Simulation summary

At the r²SCAN level, AlLi2Pt (space group F-43m, cubic) shows a theoretical band gap of 0.00 eV.

According to r²SCAN, Mg5InGa (space group P4/mmm) (remark: doubtful: the k-mesh, or the interpolation on it, may be too coarse) has a density of states within about 0.2 eV of the Fermi level of 0.292 states/eV per atom.

According to rVV10, SiTe2 (space group Ibam) (at 6 GPa) has a density of states within about 0.2 eV of the Fermi level of 0.241 states/eV per atom.

According to TM, Al3MgRu2 (space group P4/mmm, tetragonal) has a density of states within about 0.2 eV of the Fermi level of 0.232 states/eV per atom.

At the GGA-PBEsol level, BeHgS4Zn2 (space group R3m, rhombohedral) shows a volume of 19.3 Å³ per atom.

At the PET-MAD-S 1.6 (machine-learned potential) level, PbSSeSn (space group R-3m, rhombohedral) (-1% (0001) biaxial strain) shows a lowest optical phonon at the zone centre (negative if imaginary) of 25.95 cm⁻¹.

According to r²SCAN, Al2AuCuSe4 (space group I-4, tetragonal) (shear strain of +2.25% between the [100] and [001] directions) (remark: without LO-TO splitting) has a highest zone-center phonon frequency of 366 cm⁻¹.

According to BLYP, Ba2O6TaTi (space group Fm-3m, cubic) (remark: doubtful: it includes the strain energy of another functional's geometry) has a formation energy of -3.22 eV per atom.

According to r2SCAN+D3(BJ), AsSe2 (space group P21) has a highest zone-centre vibration of the computed cell of 279.6 cm⁻¹.

According to GGA-PBEsol, Au2BiNi3 (space group P-6m2, hexagonal) has an elastic constant C33 of 198.8 GPa, an elastic constant C44 of 29.50 GPa, a Poisson's ratio (Hill average) of 0.363, a longitudinal speed of sound in a polycrystal of 3.839 km/s, a transverse speed of sound in a polycrystal of 1.781 km/s and an elastic Debye temperature of 234.6 K.

At the HSE level, PdSr (space group R-3m, rhombohedral) (in the unit cell of SrCu) shows a theoretical band gap of 0.00 eV.

According to HSE, AsF5Rb2 (space group I4mm, tetragonal) has a theoretical smallest direct gap of 6.511 eV.

At the r²SCAN level, GeSiO4 (space group Cmmm) (+1% biaxial strain in the (001) plane) (remark: without LO-TO splitting) shows a highest zone-center phonon frequency of 886 cm⁻¹.

According to GGA-PBEsol, Al2In3Zr3 (space group P-62m, hexagonal) has a formation energy of -0.36 eV per atom.

According to HSEsol, SrZnGa (space group P63/mmc) (remark: doubtful: it relaxed to a cell whose proportions differ from the given one's by over 8%) has a lowest optical phonon at the zone centre (negative if imaginary) of 40.55 cm⁻¹.

According to HSE, C5NbW4 (space group Amm2, orthorhombic) has a theoretical band gap of 0.00 eV.

At the GGA-PBEsol level, Cu3Ta (space group Pm-3m, cubic) shows a volume of 13.3 Å³ per atom.

At the GGA-PBEsol level, Ba3O9W2 (space group R-3m, rhombohedral) shows a volume of 13.9 Å³ per atom. When Ba3O9W2 (R-3c) is measured, the volume is 14.80 Å³/atom (diffraction).

At the HISS level, barium gallate (space group Fd-3m, cubic) shows a theoretical band gap of 3.96 eV.

According to GGA-PBEsol, Ba6AlGaO10 (space group I-42m) has a bulk modulus of 77 GPa.

At the r²SCAN level, Ga2AlN3 (space group P3m1) (+1.5% uniaxial strain along [0001]) shows an energy relative to the unstrained cell of 2.953 meV/atom and a uniaxial stress, positive in tension of 5.923 GPa.

At the HSE level, GeInO7SiY (space group P1, triclinic) shows a formation energy of -2.53 eV per atom.

According to LDA, Ag3Au3Zn4 (space group C2/m, monoclinic) (remark: doubtful: it includes the strain energy of another functional's geometry) has a formation energy of -0.15 eV per atom.

According to PET-OMAD-S (machine-learned potential), BaBiO6V (space group P312, trigonal) has a volume of 15.5 Å³ per atom.

According to r²SCAN, Pd2V (space group Immm, orthorhombic) has a volume of 14.1 Å³ per atom. As measured, it has a volume of 14.18 Å³/atom (diffraction).

According to GGA-PBEsol, In7Sn2 (space group P-31m, trigonal) (-0.8% (11-20) biaxial strain) (remark: doubtful) has a density of states within about 0.2 eV of the Fermi level of 0.450 states/eV per atom.

According to LDA, Al3As2In2Sb3 (space group R3m, rhombohedral) (remark: without LO-TO splitting) has a highest zone-center phonon frequency of 362 cm⁻¹.

According to QSGW, AsLiSr (space group P-6m2, hexagonal) has a theoretical band gap of 1.67 eV.

At the evGW0@r2SCAN level, B2PSb (space group R3m, rhombohedral) shows a theoretical band gap of 0.96 eV.

At the HISS level, Co2LiSi (space group Fm-3m, cubic) shows a theoretical band gap of 0.00 eV.

According to HSE06+D3(BJ), AlGa2InO6 (space group Cm, monoclinic) has a formation energy of -2.11 eV per atom.

At the r2SCAN+SOC level, NiAs-type SnCu (space group P63/mmc) (+4.5% shear strain between [0001] and [11-20]) shows a density of states within about 0.2 eV of the Fermi level of 0.320 states/eV per atom, a mean Fermi velocity of 11.50 10⁵ m/s, an energy relative to the unstrained cell of 6.355 meV/atom and a shear stress of 2.408 GPa.